With HSE06, we obtain for In₃AsP₂ in Imm2 a computed E_g (direct) of 0.98 eV.
With HSE06, we obtain for ZnAlGeN3 in C222 a computed E_g (direct) of 3.41 eV.
Calculations on SrPt₄P₆ in C2/c with HSE06 yield a computed E_g (direct) of 0.96 eV and a computed E_g (with SOC) of 0.84 eV.
Calculations on Rb2UWSb2O12 in C2/m with HSE06 yield a computed E_g (direct) of 3.54 eV.
Calculations on ZrCuSiAs-type LaZnAsO with HSE06 yield a computed E_g (direct) of 1.31 eV. In the lab, it shows a band gap of 1.5 eV (tetragonal ZrCuSiAs-type, quoted from earlier work).
With HSE06, we obtain for B₄AsP₃ in I4̄2m a computed E_g (direct) of 2.04 eV and a theoretical density of 3.64 g cm⁻³.
Calculations on Lu3Mg2GaTi2O12 in I41/acd with HSE06 yield a computed E_g (direct) of 5.17 eV.
Calculations on Ti₂Co₂SnTe in I4̄2d with HSE06 yield a computed E_g (direct) of 1.35 eV.
With HSE06, we obtain for As₂TeS₂ in P2₁/c a computed E_g (direct) of 2.10 eV.
With HSE06, we obtain for Sr₃PbSe₂S₂ in P4/mmm a computed E_g (direct) of 1.76 eV.
Calculations on ZnIn₂Ga₂As₄Te in Cm with HSE06 yield a computed E_g (direct) of 0.93 eV.
Calculations on Ca₄GeSe₅ in I4 with HSE06 yield a computed E_g (direct) of 2.97 eV and a computed E_g (with SOC) of 2.78 eV.